Calculated properties

We ran PET-OMAD-S (machine-learned potential) on ordered Ba0.75Ca0.25Se (Cmmm, orthorhombic) and found that its cell volume per atom is 32.8 Å^3/atom.

We ran HSEsol+SOC on Sc3Zn2Ga (P-3m1) and found that its cell volume per atom is 18.2 Å^3/atom.

When In6PSb5 (C222) (at 2 GPa) is calculated with LDA, the cell volume per atom is 30.9 Å^3/atom.

When hexagonal ZrO (+1.6% uniaxial strain along [1-100]) is calculated with LAK, the cell volume per atom is 13.4 Å^3/atom. Measurements on unstrained ZrO (Fm-3m) find a volume of 12.33 Å³/atom (diffraction).

We ran optB86b-vdW on Zn3Pd (I4/mmm, tetragonal) and found that its cell volume per atom is 14.1 Å^3/atom.

We ran PET-OMat-S (machine-learned potential) on Al3P2N (I-4m2, tetragonal) and found that its cell volume per atom is 16.8 Å^3/atom.

We ran optB88-vdW on AgAl7 (P2/m) and found that its cell volume per atom is 16.8 Å^3/atom.

We ran HSE06 on ZnAgLi2Ba (I4mm, tetragonal) and found that its cell volume per atom is 26.1 Å^3/atom.